Simulation summary

Measurements on PbSe0.5Te0.5 (alloy, Fm-3m) find a band gap of 0.3 eV (300 K, optical gap). When tetragonal Pb2SeTe (space group P4/nmm, No. 129) is calculated with GGA-PBEsol, the theoretical band gap Eg is 0.28 eV. When orthorhombic ZrTa3B4 (space group Pmm2, No. 25) is calculated with WC, the density of states N(E) averaged over approximately EF ± 0.2 eV is 0.231 states/eV per atom.